Simulation summary

| formula | space group | case | measured | functional | remark | result |
|---|---|---|---|---|---|---|
| ZnAl2Se4 | P-42m | - | ZnAl2Se4 (I-4): band gap = 3.52 eV (13 K, optical energy gap) | HSE | - | theoretical largest gap near EF 3.103 eV; theoretical energy of the lowest unoccupied state relative to the highest occupied state 3.103 eV |
| InAl5As6 | P-4m2 | Se substituting for As (site 2 of 3), 1 in 12 | - | GGA-PBEsol | - | theoretical largest gap near EF 0.962 eV; theoretical energy of the lowest unoccupied state relative to the highest occupied state 0.000 eV |
| LaAgMo2O8 (silver lanthanum double molybdate) | I-4 | Cu incorporated on the Ag sublattice, 1 in 4 | - | DD-RSH-CAM | - | theoretical largest gap near EF 4.293 eV; theoretical energy of the lowest unoccupied state relative to the highest occupied state 4.293 eV |
| Ga2Te5 (digallium pentatelluride) | I4/m | Pb incorporated on the Ga sublattice, 1 in 16 | Ga2Te5 (I4/m): smallest direct gap = 1.36 eV (film, optical absorption corrected for scattering) | sX-LDA | - | theoretical largest gap near EF 0.591 eV; total spin magnetic moment of the cell 1 Bohr magnetons; highest spin magnetic moment among all atomic sites 0.163 Bohr magnetons |
| delafossite AgInO2 | R-3m | - | band gap = 1.9 eV (α, delafossite) | HSE12s | - | theoretical largest gap near EF 1.852 eV; theoretical energy of the lowest unoccupied state relative to the highest occupied state 1.852 eV |
| K2RbTeH | P4/mmm | Bi incorporated on the Te sublattice, 1 in 8 | - | r²SCAN+D3(BJ) | - | theoretical largest gap near EF 2.248 eV; theoretical energy of the lowest unoccupied state relative to the highest occupied state 0.000 eV |
| chalcopyrite silver aluminum diselenide | I-42d | - | band gap = 2.55 eV | HSE | - | theoretical largest gap near EF 2.301 eV; theoretical energy of the lowest unoccupied state relative to the highest occupied state 2.301 eV |
| SrH4O2I2 | C2/m | neutral H vacancy, 27-atom cell | - | PBEsol0 | doubtful | theoretical largest gap near EF 2.998 eV |
| ordered Ga0.125Al0.875As | Amm2 | Si incorporated on the Al sublattice (site 4 of 4), 1 in 21 | - | HSE | - | theoretical largest gap near EF 1.990 eV; theoretical energy of the lowest unoccupied state relative to the highest occupied state 0.000 eV |
| cesium iridium oxide (Cs3IrO4) | I4/mmm | - | - | HSE | doubtful | theoretical largest gap near EF 1.615 eV |
| ZnBr2 | - | neutral Zn-on-Br antisite in a sheet, 36-atom cell | - | HSE | - | theoretical largest gap near EF 1.828 eV; theoretical energy of the lowest unoccupied state relative to the highest occupied state 1.361 eV; total spin magnetic moment of the cell 1 Bohr magnetons; highest spin magnetic moment among all atomic sites 0.138 Bohr magnetons |
| ordered Mg0.5Cd0.5S | P-4m2 | neutral Cd vacancy, 32-atom cell | - | PBEsol+D3(BJ) | - | theoretical largest gap near EF 1.881 eV; theoretical energy of the lowest unoccupied state relative to the highest occupied state 0.000 eV |
| Al2In5N2P5 | Imm2 | - | - | HSE | - | theoretical largest gap near EF 0.551 eV; theoretical energy of the lowest unoccupied state relative to the highest occupied state 0.551 eV |
| KNbO3 | Amm2 | - | - | DD-RSH-CAM | - | theoretical largest gap near EF 4.686 eV; theoretical energy of the lowest unoccupied state relative to the highest occupied state 4.686 eV |
| sodium rhodium selenide (NaRhSe2) | R3m | Cl incorporated on the Se sublattice (site 1 of 2), 7.14% Cl | - | HSE | - | theoretical largest gap near EF 1.410 eV; theoretical energy of the lowest unoccupied state relative to the highest occupied state 0.000 eV |
| α-trizinc diphosphide | - | Se incorporated on the P sublattice (site 2 of 3), 1 in 16 | undoped Zn3P2 (P42/nmc): band gap = 1.5 eV | mTASK | - | theoretical largest gap near EF 1.147 eV; theoretical energy of the lowest unoccupied state relative to the highest occupied state 0.000 eV |
| Zn6Mg2S7Se | Pm | As incorporated on the S sublattice (site 1 of 7), 1 in 14 | - | r²SCAN | doubtful | theoretical largest gap near EF 1.610 eV |
| In2Ga5P6As | P1 | - | - | HSE12s | - | theoretical largest gap near EF 1.916 eV; theoretical energy of the lowest unoccupied state relative to the highest occupied state 1.916 eV |
| alpha-CuSr2B2O6 | - | neutral O vacancy (site 2 of 3), 44-atom cell | - | HSE | doubtful | theoretical largest gap near EF 1.596 eV |
| stannite CZGeSe | - | Li incorporated on the Cu sublattice, 1 in 8 | undoped Cu2ZnGeSe4 (tetragonal): band gap = 1.63 eV | HSE | - | theoretical largest gap near EF 1.006 eV; theoretical energy of the lowest unoccupied state relative to the highest occupied state 1.006 eV |
| Cs4HBr3 | Cmmm | Te incorporated on the Br sublattice (site 1 of 2), 16.7% Te | - | MS2 | - | theoretical largest gap near EF 3.326 eV; theoretical energy of the lowest unoccupied state relative to the highest occupied state 0.184 eV |
| MgV2ZrO6 | R3 | - | - | HISS | doubtful | theoretical largest gap near EF 3.671 eV |
| rhombohedral dibismuth tritelluride | R-3m | - | band gap = 0.15 eV (300 K) | HSE12s | - | theoretical largest gap near EF 0.864 eV; theoretical energy of the lowest unoccupied state relative to the highest occupied state 0.864 eV |
| Fr2LiAlF6 | P-3m1 | neutral F vacancy, 30-atom cell | - | r²SCAN+D4 | - | theoretical largest gap near EF 5.510 eV; theoretical energy of the lowest unoccupied state relative to the highest occupied state 1.136 eV |
| InBiO4 | P2/c | neutral O vacancy (next to 2 Bi and 1 In), 24-atom cell | - | HSE | - | theoretical largest gap near EF 1.531 eV; theoretical energy of the lowest unoccupied state relative to the highest occupied state 1.531 eV |
| Zn3HgS3Te | Cm | - | - | DD-r²SCANH | - | theoretical largest gap near EF 1.204 eV; theoretical energy of the lowest unoccupied state relative to the highest occupied state 1.204 eV |
| In3GaAs4 | P-4m2 | - | In0.75Ga0.25As (alloy, F-43m): band gap = 0.57 eV (12 K, band-to-band photoluminescence peak) | PBE0 | - | theoretical largest gap near EF 1.032 eV; theoretical energy of the lowest unoccupied state relative to the highest occupied state 1.032 eV |
| Pb6SnSe4Te3 | Cm | neutral Pb vacancy (site 1 of 6), 42-atom cell | - | HSE | - | theoretical largest gap near EF 0.686 eV; theoretical energy of the lowest unoccupied state relative to the highest occupied state 0.000 eV |
| InAgSe2O8 | C2/m | - | - | LDA | - | theoretical largest gap near EF 1.153 eV; theoretical energy of the lowest unoccupied state relative to the highest occupied state 1.153 eV |
| 15R-carborundum | R3m | Nb incorporated on the Si sublattice (site 2 of 5), 1 in 20 | undoped SiC (15R, R3m): band gap = 3.02 eV (0 K) | HSE | - | theoretical largest gap near EF 2.261 eV; theoretical energy of the lowest unoccupied state relative to the highest occupied state 0.000 eV; total spin magnetic moment of the cell 0.999 Bohr magnetons; highest spin magnetic moment among all atomic sites 0.629 Bohr magnetons |
| WCl3Br | C2/m | I incorporated on the Cl sublattice (2-fold site), 2.78% I | - | TASK | doubtful: the result may have an error that comes from the set-up or the analysis | theoretical largest gap near EF 0.561 eV |
| Ba2LaTaO6 | R-3 | - | - | DD-PBE0 | - | theoretical largest gap near EF 5.654 eV; theoretical energy of the lowest unoccupied state relative to the highest occupied state 5.654 eV |